Compound	Symmetry	System	measured	Functional	Remark	Result
ZrH2	I41/amd, No. 141	-	-	revTPSS	-	average DOS within approximately ±0.2 eV of the Fermi level 0.482 states/eV per atom
Au4Ga4Se6TeS	Amm2, No. 38	-	-	PBEsol	-	harmonic mean of the directional hole effective masses 0.640 m_e
Ta2W4CN5	P3m1	-	-	r2SCAN	-	atomic volume 10.4 Å³ per atom
LiTi2O4 spinel	-	-	-	PBE	-	average DOS within approximately ±0.4 eV of the Fermi level 0.351 states/eV per atom
GeSi7	Pm, No. 6	-	-	MACE-MPA-0 (machine-learned potential)	-	atomic volume 20.9 Å³ per atom
K3BaSe2Br	P4/mmm, No. 123	-	-	rev-vdW-DF2	-	elastic modulus C13 3.50 GPa; elastic modulus C33 54.05 GPa; elastic modulus C44 5.21 GPa; Poisson's ratio (Voigt–Reuss–Hill average) 0.270; polycrystalline longitudinal sound velocity 3.453 km s⁻¹; shear sound speed (polycrystalline) 1.939 km s⁻¹
PbZn2SeTe2	Imm2, No. 44	-	-	PET-OMAD-S (machine-learned potential)	-	min. optical phonon freq. at Γ (imag. as negative) 26.10 cm^-1
SiGe	P3m1, No. 156	-	-	PBE	-	unit-cell parameter a 3.971 angstrom; lattice parameter c 9.711 angstrom; ρ_calc 3.784 g/cc; mean NN distance 2.407 angstrom; minimum pair distance r_min around Si sites 2.362 angstrom
CuBiBr2I2	P2/m, No. 10	at 6 GPa	-	PET-OMAD-S+D3(BJ) (machine-learned potential)	-	atomic volume 25.2 Å³ per atom
Cd3SeTe2	Imm2	at 8 GPa	-	PBEsol0	-	computed bandgap 2.38 eV
Hf2S2SeTe	P3m1	-	-	PBE	-	average DOS within approximately ±0.2 eV of the Fermi level 0.334 states/eV per atom
GaSc5N6	Amm2	-	-	PBEsol	-	harmonic mean of the directional hole effective masses 0.363 m_e
Li2SnF6	P-31m, No. 162	-	-	PBE	-	conduction-band effective mass 0.80 m_e
NbNiSi4	R-3m	-	-	PET-OMat-S (machine-learned potential)	-	elastic modulus C44 86.47 GPa
AlN	F-43m, No. 216	-	-	PBE	doubtful: it includes the strain energy of another functional's geometry	energy relative to wurtzite 21.44 meV per atom
Cu2InScO4	P-31m, No. 162	+1.5% uniaxial strain along [0001]	-	PBE	-	atomic volume 13.8 Å³ per atom
PdNiGe2	P21/m, No. 11	+3% biaxial strain in the (010) plane	-	PBEsol	-	maximum first-shell Ge–neighbour separation r_max 2.763 angstrom; (010) out-of-plane strain -4.873 %
Ni4SiGe3	Pm, No. 6	-1.6% biaxial strain in the (100) plane	-	PBE	-	average DOS within approximately ±0.2 eV of the Fermi level 0.281 states/eV per atom
TaNbVN3	P3m1	-1% uniaxial strain along [1-100]	-	PET-OMAD-S (machine-learned potential)	-	E_strained − E_unstrained 1.491 meV per atom; uniaxial normal stress (compression negative) -4.920 GPa
1T-PtSe2	-	-2% biaxial strain in the (0001) plane	-	rev-vdW-DF2	-	min. optical phonon freq. at Γ (imag. as negative) 167.2 cm^-1
MoAsBr	R3m	-	-	r2SCAN+rVV10	-	G_H 32.30 GPa; aggregate Young's modulus Y (VRH) 80.01 GPa; elastic modulus C11 157.3 GPa; elastic modulus C12 41.04 GPa; elastic modulus C13 18.19 GPa
GaAlNAs	P3m1, No. 156	-3% biaxial strain in the (0001) plane	-	r2SCAN	-	atomic volume 15.8 Å³ per atom
MoNbS4	P-6m2, No. 187	-	-	GFN1-xTB (tight binding)	without LO-TO splitting	highest Γ-point phonon frequency 398 cm^-1
InCl	Pm-3m, No. 221	-	InCl (P213): volume 29.56 Å³/atom (diffraction)	PBEsol	-	atomic volume 25.7 Å³ per atom
Ge3SiO8	Immm, No. 71	-	-	r2SCAN	-	atomic volume 8.9 Å³ per atom
L10 PdZn	P4/mmm	+1.6% uniaxial strain along [001]	-	PBE	-	min. optical phonon freq. at Γ (imag. as negative) 149.3 cm^-1
Y12Co6In	Im-3, No. 204	-	-	PBE	-	magnetic moment 0.00 μB per atom
GeBi3SbTe7	P3m1, No. 156	-1.2% biaxial strain in the (0001) plane	-	rev-vdW-DF2	-	conduction-band effective mass 0.11 m_e
Sr2Pd4As2SbP	P4mm, No. 99	+1.6% biaxial strain in the (100) plane	-	rSCAN	-	average DOS within approximately ±0.2 eV of the Fermi level 0.421 states/eV per atom
BAl3P2As2	P3m1	-	-	LDA	doubtful	orientationally averaged electronic relative permittivity ε_r,∞ 10.07; direction-averaged n(0) 3.173
chalcopyrite CdSiAs2	I-42d, No. 122	+4.5% biaxial strain in the (001) plane	unstrained CdSiAs2 (I-42d): band gap 1.55 eV	WC	-	computed min. direct gap 0.160 eV
LaLuAl2O6	Imm2, No. 44	-0.5% biaxial strain in the (100) plane	-	PBE	-	conduction-band effective mass 0.77 m_e